Computed values

Calculations on wurtzite CuI in P63mc (+1.6% uniaxial strain along [0001]) with B3LYP yield a theoretical band gap E$_{g}$ of 2.64 eV. In the lab, unstrained CuI (sphalerite, F-43m) shows a band gap of 2.95 eV (298 K, direct).
With r²SCAN, we obtain for tetragonal Mo$_{4}$WTa$_{3}$N$_{4}$ in P4mm, #99 (+1.5% equibiaxial strain in (001)) a theoretical band gap E$_{g}$ of 0.00 eV.
With HSE06@PBE, we obtain for tetragonal BiLi$_{2}$F$_{5}$ in I4/m, #87 (remark: doubtful: the cell may not be fully relaxed) a theoretical band gap E$_{g}$ of 5.30 eV.
Calculations on monoclinic SnMgGe$_{2}$Sb$_{4}$ in Cm, #8 (-1.5% uniaxial deformation along [010]) with r²SCAN yield a theoretical band gap E$_{g}$ of 0.00 eV.
Calculations on PbZrO3 in Pm-3m (on the lattice of PbTiO3) with WC yield a theoretical band gap E$_{g}$ of 2.29 eV.
With r²SCAN, we obtain for hexagonal GaIn$_{2}$ScO$_{6}$ in P$\bar{6}$m2, #187 a theoretical band gap E$_{g}$ of 2.22 eV.
Calculations on a freestanding sheet of SnZrS$_{4}$ (+2% in-plane uniaxial strain perpendicular to the shortest lattice vector) with HSE06 yield a theoretical band gap E$_{g}$ of 1.08 eV.
Calculations on W3PtS2Se6 in P3m1 with HSE06+D3(BJ)-ATM yield a theoretical band gap E$_{g}$ of 0.00 eV.
Calculations on trigonal ordered Sn$_{0.5}$Ge$_{0.25}$Si$_{0.25}$ in P3m1, #156 with HSE06 yield a theoretical band gap E$_{g}$ of 0.31 eV.
Calculations on cubic Fe$_{3}$Si in Pm$\bar{3}$m, #221 with PBE yield a theoretical band gap E$_{g}$ of 0.00 eV. When Fe3Si (Fm-3m) is measured, the band gap is 0 eV (metallic, no gap).
With GW (G₀W₀@LDA), we obtain for hexagonal ordered Mo$_{0.5}$W$_{0.5}$S$_{2}$ in P$\bar{6}$m2, #187 (+1% equibiaxial strain in (0001), other strain components zero) a theoretical band gap E$_{g}$ of 1.19 eV. In the lab, unstrained Mo0.5W0.5S2 (alloy, P63/mmc) shows a band gap of 1.4 eV (photoluminescence at ambient conditions).
Calculations on willemite-II Si$_{3}$N$_{4}$ with revPBE+D3(BJ) yield a theoretical band gap E$_{g}$ of 4.17 eV. In experiments on Si3N4 (amorphous), the band gap is 5.0 eV (298 K).
With HSE06, we obtain for WOSe in P-6m2 (-4.5% uniaxial strain along [0001], other dimensions held) (remark: doubtful: the step to a band edge, which was taken from another method's bands, may not hold here) a theoretical band gap E$_{g}$ of 0.00 eV.
Calculations on orthorhombic TaBiO$_{4}$ in Cmmm, #65 with HSE06 yield a theoretical band gap E$_{g}$ of 2.97 eV. Experimentally, TaBiO4 (phase not stated) has a band gap of 2.7 eV.
Calculations on monoclinic ordered Sn$_{0.75}$Ge$_{0.25}$O in Cm, #8 with HSE06@PBE yield a theoretical band gap E$_{g}$ of 2.28 eV.
Calculations on orthorhombic ordered LiCl$_{0.8}$Br$_{0.2}$ in Immm, #71 (+1.2% equibiaxial strain in (010)) with HSE06@PBE yield a theoretical band gap E$_{g}$ of 6.79 eV.